{"compound": "Lu2GaAlO6", "space_group": "#12", "method": "PBE+D3(BJ)", "hole mass (harmonic mean over directions) [m_e]": 2.063}
{"compound": "TaSbO5", "space_group": "#10", "method": "DFT (PBE)", "remark": "doubtful: it includes the strain energy of another functional's geometry", "formation energy [eV/atom]": -1.98}
{"compound": "PbSiGe2", "space_group": "Pmm2", "system": "on the lattice of SnSiGe2", "method": "DFT-LDA", "shear modulus (Hill average) [GPa]": 42.27, "Young's modulus (Hill average) [GPa]": 106.2, "Poisson's ratio (Hill average)": 0.256, "longitudinal speed of sound in a polycrystal [km/s]": 4.408, "transverse speed of sound in a polycrystal [km/s]": 2.523, "elastic Debye temperature [K]": 290.2}
{"compound": "ferroelectric orthorhombic hafnium dioxide", "system": "(001) biaxial strain, ε = +3%", "method": "PET-OMat-S (machine-learned potential)", "energy relative to the unstrained cell [meV/atom]": 22.65, "mean in-plane stress, positive in tension [GPa]": 8.239}
{"compound": "Mo3CrN4", "space_group": "#10", "system": "(001) biaxial strain, ε = +1%", "method": "DFT (PBEsol)", "remark": "doubtful", "lattice constant a [Å]": 4.892, "lattice constant b [Å]": 2.832, "lattice constant c [Å]": 5.484, "density [g/cm³]": 8.654, "mean distance to the nearest neighbour [Å]": 2.104, "shortest distance from Mo to its first shell of neighbours [Å]": 2.113}
{"compound": "germanium(II) sulfide", "system": "free-standing 2D crystal", "method": "HSE06@PBE", "electron affinity [eV]": 2.98}
{"compound": "ScGaAl2N4", "space_group": "#6", "method": "DFT (PBEsol)", "bulk modulus [GPa]": 180}
{"compound": "Ga2Al3P5", "space_group": "#5", "method": "DFT (PBEsol)", "lowest optical phonon at the zone centre (negative if imaginary) [cm⁻¹]": 116.6, "mean electronic relative permittivity": 9.175, "long-wavelength refractive index (mean over directions)": 3.029}
{"compound": "GdNi9In2", "space_group": "#127", "method": "PBE+U", "volume [Å³/atom]": 13.7}
{"compound": "HgZn3Se2Te2", "space_group": "#25", "system": "(001) biaxial strain, ε = +1%", "method": "PET-OMat-S (machine-learned potential)", "volume [Å³/atom]": 28.5}
{"compound": "PbVB3O7", "space_group": "#67", "method": "PBE+U", "volume [Å³/atom]": 9.7}
{"compound": "TiTa5Ru6", "space_group": "#10", "system": "P = 6 GPa", "method": "r2SCAN meta-GGA", "longest distance from Ta to its first shell of neighbours [Å]": 2.911, "change in volume [%]": -2.150}
{"compound": "CoCu2", "space_group": "#139", "method": "DFT (PBE)", "lattice constant a [Å]": 2.492, "lattice constant c [Å]": 11.24, "density [g/cm³]": 8.851, "mean distance to the nearest neighbour [Å]": 2.492}
{"compound": "Pt7Si4", "space_group": "#44", "system": "P = 4 GPa", "method": "optB88-vdW", "density of states within about 0.4 eV of the Fermi level [states/eV per atom]": 0.336}
{"compound": "cubic strontium difluoride", "method": "DFT (PBE)", "volume [Å³/atom]": 16.8, "expt.": "volume 15.54 Å³/atom (diffraction)"}
{"compound": "B2NSb", "space_group": "#187", "method": "rev-vdW-DF2", "volume [Å³/atom]": 15.4}